First-principles data

According to r2SCAN with independent particles and HSE06's gap, monoclinic Si6O11(C4H10N2)(OH)2 [C2/c, monoclinic] (gap: HSE06, wavelength: 589, thickness: 500) has a polarization anisotropy of the absorption onset of 0.18 eV, an absorption coefficient at 589 nm of 0.00 per μm, a maximum theoretical power conversion efficiency (PCE) of a solar absorber layer 500 nm thick of 0.0 %, an independent-particle electronic dielectric constant of 2.15 and a reciprocal dispersive power of 77.7.

According to r²SCAN, In8(BF6)(AsF6)7 [R-3] has a volume of 14.5 A^3/atom.

According to r2SCAN+rVV10, monoclinic Br6Li2Re [C2/m, monoclinic] has a G-modulus of 10 GPa and a modulus of elasticity of 26 GPa.

At the r²SCAN level, the (001) surface of Cu2CdSiSeS3 [Cm] shows an E_surf of 0.36 J/m^2.

At the r2SCAN+rVV10 level, the (10-10) surface of CsMgCl3 [P63/mmc] shows an E_surf of 0.21 J/m^2.

According to r2SCAN+rVV10, triclinic B26N27Pd [P1, triclinic] has a G-modulus of 90 GPa and a modulus of elasticity of 221 GPa.

According to DD-r2SCANH with spin-orbit coupling, CaPbO3 [Pnma] has a theoretical band gap of 2.17 eV.

At the HSE06 level, hexagonal LiMo2O8Tl3 [P6_3mc, hexagonal] shows a net magnetic moment μ of 0.00 μB/atom.

According to r²SCAN, triclinic Br48Er7GaNa24 [P-1, triclinic] has a high-frequency dielectric constant ε∞ (r2SCAN) of 3.12.

At the r2SCAN+rVV10 level, cubic Hg2Ir2O7 [Fd-3m, cubic] shows a volume of 12.0 A^3/atom.

At the r2SCAN+rVV10 level, zincblende HgSe shows a volume of 29.0 A^3/atom. In the lab, it shows a volume of 28.07 Å³/atom (diffraction).

At the a learned potential level, AgAlSnSe4 [I-4] (pair: Al Sn) shows an energy cost of the most favorable two-atom site exchange from a machine learning interatomic potential, in cells relaxed by that potential and not by DFT of 0.24 eV and an energy above the parent crystal of the most favorable other chemical ordering, from a machine-learning interatomic potential in cells optimized by it and not by DFT (smallest cells, or any if clearly below the parent) of 2 meV per atom.

According to HSE06, rhombohedral BiBrSbSe [R-3m, rhombohedral] has a theoretical band gap of 0.47 eV.

According to the study of doping limits (r2SCAN+rVV10, against HSE06's band edges), monoclinic CdCu2GeSTe3 [Cm, monoclinic] has an n-type pinning energy below the CBM of 0.315 eV and a p-type doping limit above the VBM of -0.14 eV.

At the r2SCAN+rVV10 level, chalcopyrite GaLiSe2 shows a theoretical band gap of 2.72 eV. Measurements on it find a band gap of 3.4 eV (powder, optical band gap).

At the r2SCAN+rVV10 level, tetragonal In2LiPSe2 [I-4m2, tetragonal] shows a theoretical minimum direct band gap of 1.46 eV.

At the r²SCAN level, the (30-31) surface of BaPd3Ag2 [P6/mmm] shows an E_surf of 1.09 J/m^2.

At the r²SCAN level, triclinic BiK3O4 [P-1, triclinic] shows a G-modulus of 18 GPa and a modulus of elasticity of 47 GPa.

At the r²SCAN level, monoclinic BiInS3 [P2_1/m, monoclinic] shows a high-frequency dielectric constant ε∞ (r2SCAN) of 8.98.

At the r²SCAN level, the rhombohedral AlCFe3(01-12) surface [R-3m, rhombohedral] shows an E_surf of 2.42 J/m^2.

At the HSE06 level, monoclinic B2CaO6Sr2 [C2/m, monoclinic] shows a volume of 12.6 A^3/atom.

At the r²SCAN level, Rb6SeI4 [R-3c] shows a G-modulus of 5 GPa and a modulus of elasticity of 12 GPa.

According to HSE06, tetragonal Ga2SnTe [I-42d, tetragonal] has a theoretical band gap of 0.70 eV.

At the r²SCAN level, orthorhombic La2NiSn4 [Amm2, orthorhombic] shows a G-modulus of 37 GPa and a modulus of elasticity of 94 GPa.